According to optB86b-vdW, rock-salt dysprosium monoarsenide has an E_form of -1.60 eV per atom. Measurements on DyAs (Fm-3m) find a formation enthalpy of -78.1 kcal/mol (NaCl structure). According to LAK, half-Heusler titanium nickel stannide has an a-axis length of 5.996 angstrom. Experimentally, it has a = 5.93 Å (half-Heusler, MgAgAs type). According to vdW-DF2, Bi3 Cl1 O4 in No. 15 has an a-axis length of 20.137 angstrom, a b lattice parameter of 5.886 angstrom, a c-axis length of 5.903 angstrom and a β angle of 107.31 °. At the PBEsol level, BaZnP2O7 (barium zinc diphosphate) in No. 2 shows an a-axis length of 5.295 angstrom, a b lattice parameter of 7.383 angstrom, a c-axis length of 7.553 angstrom, a unit cell angle ∠(b, c) of 102.54 °, a β angle of 92.96 ° and a unit-cell parameter γ of 94.24 °. According to revPBE+D3, rock-salt RbBr in Fm-3m has a cell volume per atom of 42.1 Å³/atom. As measured, it has a volume of 40.65 Å³/atom (diffraction). According to vdW-DF2, sylvanite (AgAuTe4) has a bulk modulus K of 24 GPa. As measured, it has a bulk modulus of 41.1 GPa (low-pressure monoclinic P2/c, single crystal, 300 K, high-pressure XRD). At the evGW0 level, cubic scandium sesquioxide (on the r2SCAN structure) shows a computed smallest direct gap of 6.95 eV. In experiments on it, the band gap is 5.7 eV. According to PBEsol, Reuss's bound at 300 K, on the crystal relaxed again in that, fluorite-type AuGa2 has a bulk modulus K of 80 GPa.